Computed values

Crystal & Symmetry & Method & Result & experiment \\
\hline
tetragonal CsCuMgSe2 & No. 119 & DFT-HSE06 & ΔHf -1.13 eV atom⁻¹ & - \\
orthorhombic YB3O6 & No. 60 & r2SCAN+rVV10 & min. optical phonon freq. 34 cm⁻¹; highest phonon frequency at Γ with the non-analytical term correction 1560 cm⁻¹; total hyperbolic bandwidth 745 cm⁻¹; ω_min of the polar optical modes 115 cm⁻¹ & - \\
orthorhombic MgBeAs4 & No. 22 & DFT-HSE06 & computed minimum direct energy gap 1.79 eV; ρ_calc 4.48 g/cm3; energy above the lowest-energy combination of other phases 118 meV per atom & - \\
tetragonal SrGa2Se4 & No. 97 & r2SCAN+rVV10 & ΔHf -1.22 eV atom⁻¹ & - \\
monoclinic NaHgSe & No. 12 & r2SCAN, of the electrons alone & optical refractive index 2.405; birefringence 0.740 & - \\
trigonal ThAlSiC2 & No. 156 & vdW-DF-cx & average volume per atom 13.2 Å3/atom & - \\
rhombohedral Na3AsS3 & No. 161 & DFT-r2SCAN & maximum thickness-mode coupling k_t² for longitudinal bulk acoustic waves 15.5 %; piezoelectric charge coefficient d33 along the direction of its maximum 33.1 pC/N; maximum longitudinal piezoelectric constant e33 0.70 C/m²; maximum effective transverse piezoelectric coefficient e31,f 0.27 C/m²; piezoelectric voltage coefficient g33 along the direction of its maximum 264.6 mV m/N; highest thin-film figure of merit for energy harvesting (e31,f²/ε) 0.6 GPa & - \\
hexagonal LuTe & No. 194 & DFT-r2SCAN & average volume per atom 27.6 Å3/atom & LuTe (Fm-3m): volume 26.48 Å³/atom (diffraction) \\
orthorhombic K2TlSb2 & No. 62 & r2SCAN+rVV10 & ΔHf -0.41 eV atom⁻¹ & - \\
trigonal CaSiBr & No. 164 & DFT-PBE & ΔHf -1.17 eV atom⁻¹ & - \\
hexagonal ScHfZr2 & No. 187 & DFT-PBE & ρ_calc 7.21 g/cm3; energy above the lowest-energy combination of other phases 17 meV per atom; cohesion energy 5.74 eV atom⁻¹; DOS at EF 1.10 per eV per atom & - \\
rhombohedral Sr2Cd3O5 & No. 160 & DFT-r2SCAN & magnetic moment per atom 0.00 Bohr magnetons per atom & - \\
orthorhombic TiGe2TeF6 & No. 38 & r2SCAN+D4 & ΔHf -2.40 eV atom⁻¹ & - \\
orthorhombic InZrTaN4 & No. 46 & DFT-r2SCAN & ρ_calc 7.91 g/cm3; cohesion energy 6.14 eV atom⁻¹ & - \\
CuSb2Te2I & P-3m1 & r2SCAN, from the optical spectrum & Drude plasma energy ħω_p 2.38 eV & - \\
Ga(NH2)Te & Cmc21 & HSE06+D3 & average volume per atom 15.6 Å3/atom & - \\
La4Pt2Au & C2/c & DFT-r2SCAN & average volume per atom 28.7 Å3/atom & - \\
rhombohedral MgAl4O7 & No. 148 & r2SCAN+rVV10 & magnetic moment per atom 0.00 Bohr magnetons per atom & - \\
hexagonal Ca2La3Ge3 & No. 193 & DFT-PBEsol & magnetic moment per atom 0.08 Bohr magnetons per atom & - \\
tetragonal K2SnBi & No. 123 & r2SCAN+rVV10 & plasma frequency anisotropy ωp,mid/ωp,max along the principal axes 1 & - \\
hexagonal NaSrBe2Ge2 & No. 194 & DFT-r2SCAN & magnetic moment per atom 0.00 Bohr magnetons per atom & - \\
monoclinic Li10Hf2MoN8 & No. 12 & DFT-r2SCAN & conduction-band density of states effective mass 2.02 m0; minimum directional electron effective mass 0.67 m0; energy separation to the next conduction band at the CBM 0.08 eV; hole density-of-states effective mass 1.64 m0; lowest hole effective mass in any crystal direction 0.39 m0; splitting between the top two valence bands at the VBM 0.04 eV & - \\
monoclinic K2ZrO3 & No. 12 & DFT-r2SCAN & largest principal effective mass of holes 4.47 m0; splitting between the top two valence bands at the VBM 0.25 eV; minimum energy separation to the next conduction band for states near the CBM 0.39 eV; closest approach in energy of the top valence band to the next lower band around the VBM 0.15 eV & - \\
lucabindiite (KAs4O6Cl) & - & DD-r2SCANH with spin-orbit coupling & smallest vertical gap relative to the band gap Eg, both from DD-r2SCANH 0.14 eV & - \\